DFT results

[optB88-vdW] IrO2 (P42/mnm): spin moment per Ir atom = 0.00 μB
[RPBE] scheelite-type BaWO4 (I41/a) (remark: without LO-TO splitting): highest-frequency Γ mode without LO–TO splitting = 894 1/cm [experiment: highest zone-centre phonon 925 cm⁻¹ (spontaneous Raman)]
[PBE0] calcite-type FeBO3 (remark: without LO-TO splitting): highest-frequency Γ mode without LO–TO splitting = 1248 1/cm
[LC-ωPBE] demicheleite-(Br) (BiSBr) (Pnma), r2SCAN+rVV10 optimized structure: calculated direct band gap = 7.32 eV [experiment: BiSBr (Pnma): smallest direct gap 2.03 eV (film, photothermal deflection spectroscopy)]
[revTPSS] Mn3O4 (I41/amd): spin moment per Mn atom = 3.78 μB [experiment: ordered moment 3.17 μB (hausmannite, for Mn, 29 K, octahedral B' site)]
[r2SCAN+D4] D88 Zr5Si3: heat of formation = -0.88 eV atom⁻¹ [experiment: formation enthalpy -138 kcal/mol (298 K)]
[PBEsol] Ba4Ru3O10 (Cmce): shear modulus (isotropic average) = 44.3 GPa, Young's modulus (isotropic average) = 117 GPa, ν_iso = 0.324, elastic stiffness coefficient c11 = 182 GPa, elastic stiffness coefficient c12 = 80.2 GPa, elastic stiffness coefficient c13 = 75.0 GPa
[vdW-DF-cx] KAsSe2 (Cc): volume per atom = 30.3 Å³/atom [experiment: KAsSe2 (P1): volume 30.79 Å³/atom (diffraction)]
[r2SCAN+U] NiTa2O6 (P42/mnm): volume per atom = 11.3 Å³/atom [experiment: volume 11.33 Å³/atom (diffraction)]
[optB86b-vdW] rock-salt PbSe (Fm-3m): B0 = 52 GPa [experiment: bulk modulus 48.5 GPa]
[r2SCAN+rVV10, corrected for spin-orbit coupling] TlHgCl3 (Pnma): calculated direct band gap = 2.73 eV [experiment: band gap 2.74 eV (single crystal, 292 K, optical absorption edge)]
[BEEF-vdW] PbHfO3 (Pbam): calculated direct band gap = 2.80 eV [experiment: band gap 3.4 eV (perovskite, optical measurement)]